Benchmark for Sr14Al8Ge3 (R-3)

Volume: measured: 33.15 Å³/atom (diffraction) | calculated: DFT-r2SCAN 33.18 Å³/atom